First-principles data

[r2SCAN+D3(BJ)] BiSbSe2Te [R3m], atomically thin sheet, 3 layers thick: theoretical minimum direct band gap = 0.863 eV; vs lab value: bulk BiSbSe2Te (tetradymite solid solution, R-3m): band gap 0.3 eV (77 K, scanning tunneling spectroscopy)
[r2SCAN+D3(BJ)] boron nitride (BN), C substituting for N (C_N) in a sheet, 1 in every 16 substituted: VBM depth below vacuum = 5.81 eV
[MACE-MPA-0+D3(BJ) (machine-learned potential)] Li4PCl [R-3m], (11-20)-oriented surface, 10.5 Å thick layer: surface energy = 0.60 J m-2
[r2SCAN+rVV10] CoNi2Si6 [Immm], (100)-oriented surface, 3.8 Å thick layer: surface energy = 1.80 J m-2
[PBE] dihafnium sulfide (Hf2S) [P6_3/mmc]: lattice parameter a = 3.386 Å, unit-cell edge length c = 11.81 Å, density = 11.02 g/cm3, average nearest-neighbor distance = 2.633 Å, minimum distance between any two atoms = 2.633 Å; vs lab value: a = 3.37, c = 11.79 Å (anti-2Ha-NbS2 type), density 11 g/cm³ (x-ray)
[r2SCAN] D019 WIr3, Mo substituting for W (Mo_W), 1 in every 6 substituted: energy of substitution = -0.01 eV
[SevenNet-0 (machine-learned potential)] L12 Co3Pt: V/N = 12.2 Å3/atom
[PBEsol] aurostibite (gold diantimonide), Si substituting for Sb (Si_Sb), 1 in every 16 substituted: lattice parameter a = 6.626 Å, mean dopant–neighbour distance over the 4 closest atoms = 2.584 Å, change in cell volume per atom = -2.061 %